Within GGA-PBEsol, ZrCo2 (Fd-3m) (+1.5% biaxial strain in the (001) plane, other dimensions held) is found to have a mean NN distance of 2.560 Å, a shortest Zr–neighbor distance in the first coordination shell of 2.830 Å and a longest Zr–neighbour distance in the first coordination sphere of 2.978 Å.
Within GGA-PBEsol, Ge3Si12Sn (Cm, monoclinic) (+2.4% isotropic strain within the (100) plane) is found to have a longest Ge–neighbour distance in the first coordination sphere of 2.467 Å and a strain component in the direction normal to (100) of -1.502 %.
InGa2AlAs4 (Pm) was studied in GGA-PBEsol, where its ρ equals 5.019 g/cm³, its mean NN distance equals 2.474 Å, its lattice parameter along the a axis equals 5.759 Å, its unit-cell parameter b equals 4.080 Å, its cell parameter along the c axis equals 8.179 Å and its angle β between the conventional lattice vectors a and c equals 90.04 deg.
In experiments on CaO3Sn (Pnma), the bulk modulus is 167.2 GPa (powder, ultrasonic interferometry). Within GGA-PBE, cubic perovskite CaO3Sn (Pm-3m, cubic) is found to have a bulk elastic modulus of 148 GPa.
AuNaTe (P63/mmc, hexagonal) (ε_[0001] = -1%, uniaxial) was studied in vdW-DF, where its E_strain equals 0.166 meV atom⁻¹ and its uniaxial stress (tension positive) equals -0.227 GPa.
HfN7Nb4Ta2 (Cm, monoclinic) was studied in PET-MAD-S 1.6 (machine-learned potential), where its heat of formation equals -1.28 eV atom⁻¹.
PbSiSn (P3m1, trigonal) was studied in GGA-PBEsol (remark: doubtful: it includes the strain energy of another functional's geometry), where its heat of formation equals 0.30 eV atom⁻¹.
Within r²SCAN, Fe4O11Sr4 (Cmmm, orthorhombic) (ε_[001] = -2%, uniaxial) is found to have a longest Sr–neighbour distance in the first coordination sphere of 2.978 Å and a mean strain normal to the load axis of 0.491 %.
Within PBE+D3(BJ), In4SeS3 (P3m1) is found to have a volume of 27.1 A^3/atom.
Within PET-OMAD-S (machine-learned potential), Li2NbO6Ta (R3, rhombohedral) (ε_[0001] = +2%, uniaxial) is found to have an E_strain of 2.687 meV atom⁻¹ and a uniaxial stress (tension positive) of 4.071 GPa.
Within DFT-LDA, Cs4O6SeW (P3, trigonal) is found to have a heat of formation of -1.87 eV atom⁻¹.
Within GGA-PBEsol, Pb2SnSr (P4/mmm, tetragonal) (at a pressure of 0.5 GPa) is found to have a volume of 28.9 A^3/atom.